Ru3Pt (space group No. 44), +1.5% biaxial strain parallel to (001) by PBEsol -> near-Fermi-level density of states (DOS, window half-width ≈ 0.2 eV) 1.115 states/eV per atom, mean magnitude of the group velocity on the Fermi surface 3.851 10⁵ m/s, strain energy per atom 12.04 meV per atom, average in-plane stress (σ_xx + σ_yy)/2 (tensile > 0) 9.099 GPa
AlB2-type niobium diboride (space group No. 191), uniaxial strain ∥ [1-100]: +1.5% by PET-OMat-S (machine-learned potential) -> strain energy per atom 3.078 meV per atom, uniaxial stress σ (positive in tension) 7.105 GPa
klockmannite cupric selenide (space group No. 194) by MACE-MPA-0 (machine-learned potential) -> E_f -0.13 eV per atom; vs expt.: formation enthalpy = -39.5 kJ/mol (α, 298.15 K, direct synthesis calorimetry)
MgSnCSe (space group R3m), -1.6% uniaxial strain along [11-20] by rSCAN -> strain energy per atom 1.442 meV per atom, uniaxial stress σ (positive in tension) -1.364 GPa
WGeSi (space group Cm), +2% uniaxial strain along [010] by MACE-MPA-0 (machine-learned potential) -> strain energy per atom 8.054 meV per atom, uniaxial stress σ (positive in tension) 8.800 GPa
zirconium titanate (space group No. 115) by PBEsol (remark: without LO-TO splitting) -> highest-frequency Γ mode without LO–TO splitting 675 cm-1; vs expt.: ZrTiO4 (zirconium titanate, Zr/Ti disordered, Pbcn): highest zone-centre phonon = 790 cm⁻¹ (powder, Raman spectroscopy)
B2 IrAl, uniaxial strain ∥ [111]: -3% by MACE-MPA-0 (machine-learned potential) -> strain energy per atom 15.09 meV per atom, uniaxial stress σ (positive in tension) -12.44 GPa
Fe2Mo (space group P63/mmc), +3% biaxial strain in the (10-10) plane by PBEsol (remark: doubtful) -> net magnetization 0.40 μ_B/atom
Ni4GeSi3 (space group No. 4), at p = 10 GPa by PBE -> near-Fermi-level density of states (DOS, window half-width ≈ 0.4 eV) 0.375 states/eV per atom
arsenopyrite iron arsenide sulfide, +2% biaxial strain parallel to (100) by LDA -> calculated VBM–CBM gap 0.68 eV; vs expt.: unstrained FeAsS (P21/c): band gap = 0.78 eV
zinc-blende AlP (space group F-43m), +1% biaxial strain in the (001) plane by PBE -> calculated direct band gap 3.112 eV; vs expt.: unstrained AlP (zincblende, F-43m): smallest direct gap = 3.62 eV (298 K)
MnFeCo2Ni4 (space group No. 25) by MEAM (force field) -> bulk modulus B 193 GPa